Computed values

Crystal & Symmetry & Case & Method & Remark & Result & expt. \\
\hline
Co1 Pt3 & Pm-3m & rhodium dopant on a cobalt site (Rh$_{\mathrm{Co}}$), 1 out of 8 & SOGGA & - & density of states within about 0.4 eV of the Fermi energy 1.384 states/eV per atom; spin polarization near the Fermi level -39.60 %; largest local spin magnetic moment μ$_{spin}$ 2.025 Bohr magnetons & - \\
HfPd9Sn2 & P4/mmm & - & r2SCAN & - & density of states within about 0.4 eV of the Fermi energy 0.227 states/eV per atom & - \\
Ti3VTe8 & R-3m & - & HSE06+D3(BJ) & - & density of states within about 0.4 eV of the Fermi energy 0.235 states/eV per atom & - \\
Hf1 Mg2 Pt3 & P-3m1 & - & vdW-DF-C09 & - & density of states within about 0.4 eV of the Fermi energy 0.460 states/eV per atom & - \\
CuGa4AlO8 & F-43m & neutral Ga vacancy, 28-atom cell & PBEsol & doubtful: a missing or small moment may come from starting with too little spin, or none & density of states within about 0.4 eV of the Fermi energy 0.440 states/eV per atom & - \\
CaFeO3 & Pnma & - & PBEsol & - & density of states within about 0.4 eV of the Fermi energy 0.361 states/eV per atom; spin polarization near the Fermi level -31.91 %; largest local spin magnetic moment μ$_{spin}$ 2.516 Bohr magnetons & ordered moment 3.5 μB (for Fe, the larger of two Fe moments, in a spiral model, at 15 K, by neutron diffraction, on a powder) \\
Zr5Ti3N8 & P2/m & neutral H interstitial, 32-atom cell & MGGAC & - & density of states within about 0.4 eV of the Fermi energy 0.359 states/eV per atom & - \\
WMn2Si & Fm-3m & Mo substituting for W, 1 in 8 & PBEsol & - & density of states within about 0.4 eV of the Fermi energy 0.490 states/eV per atom & - \\
Au7 Mn1 & I4/mmm & neutral manganese interstitial (Mn$_{\mathrm{i}}$), 32-atom supercell & PBEsol & - & density of states within about 0.4 eV of the Fermi energy 0.385 states/eV per atom; spin polarization near the Fermi level -3.67 %; net spin magnetic moment per cell 3.985 Bohr magnetons; largest local spin magnetic moment μ$_{spin}$ 4.003 Bohr magnetons & - \\
Al5 Ru6 W1 & Cmmm & - & HSE06 & - & density of states within about 0.4 eV of the Fermi energy 0.365 states/eV per atom & - \\
Sn3Ge2S2Se8 & P-3m1 & - & HSE03 & - & density of states within about 0.4 eV of the Fermi energy 0.142 states/eV per atom & - \\
Hf$_{2}$AlN MAX phase & - & neutral hydrogen interstitial defect (H$_{\mathrm{i}}$), 32-atom supercell & HSE06 & - & density of states within about 0.4 eV of the Fermi energy 0.280 states/eV per atom & - \\
Pd4 Si3 Y2 Zn1 & P-4m2 & gold dopant on a zinc site (Au$_{\mathrm{Zn}}$), 1 out of 4 & r2SCAN & - & density of states within about 0.4 eV of the Fermi energy 0.515 states/eV per atom & - \\
MnGa4Al & I4/mcm & - & PBEsol & - & density of states within about 0.4 eV of the Fermi energy 0.634 states/eV per atom; spin polarization near the Fermi level -8.09 %; largest local spin magnetic moment μ$_{spin}$ 1.205 Bohr magnetons & - \\
Co4 Mg3 Si4 & I-43m & cadmium dopant on a magnesium site (Cd$_{\mathrm{Mg}}$), 1 out of 12 & MS-B86bl & - & density of states within about 0.4 eV of the Fermi energy 0.417 states/eV per atom & - \\
Ga2 La1 Ni4 Zr1 & P-6m2 & iron dopant on a nickel site (Fe$_{\mathrm{Ni}}$) (10-fold site), x_Fe = 6.25% & HSEsol & - & density of states within about 0.4 eV of the Fermi energy 0.471 states/eV per atom & - \\
N1 Ti3 & R-3c & neutral titanium interstitial (Ti$_{\mathrm{i}}$), 32-atom supercell & PBEsol & - & density of states within about 0.4 eV of the Fermi energy 0.809 states/eV per atom & - \\
In3 La9 O2 & P-3m1 & tin dopant on an indium site (Sn$_{\mathrm{In}}$) (site 2 of 2), 1 out of 6 & r2SCAN+SOC & - & density of states within about 0.4 eV of the Fermi energy 0.907 states/eV per atom & - \\
Pd2 Ta1 & Immm & hafnium dopant on a tantalum site (Hf$_{\mathrm{Ta}}$), 1 out of 9 & HISS & - & density of states within about 0.4 eV of the Fermi energy 0.440 states/eV per atom & - \\
In3 Sn5 & Pmmm & neutral indium vacancy (V$_{\mathrm{In}}$) (next to 4 In and 8 Sn), 32-atom supercell & r2SCAN & - & density of states within about 0.4 eV of the Fermi energy 0.493 states/eV per atom & - \\
Fe2 Ge1 Sc4 Si3 & Cm & - & HISS & - & density of states within about 0.4 eV of the Fermi energy 0.238 states/eV per atom & - \\
Al1 Mg1 Pt1 Rh1 & F-43m & - & optPBE-vdW & - & density of states within about 0.4 eV of the Fermi energy 0.417 states/eV per atom & - \\
Pt1 Si1 Y1 & Pnma & neutral yttrium interstitial (Y$_{\mathrm{i}}$), 24-atom supercell & PBEsol & - & density of states within about 0.4 eV of the Fermi energy 0.403 states/eV per atom & - \\
Ga3 Mg1 Y4 & P4/mmm & cadmium dopant on a magnesium site (Cd$_{\mathrm{Mg}}$), 1 out of 4 & LDA & - & density of states within about 0.4 eV of the Fermi energy 0.591 states/eV per atom & - \\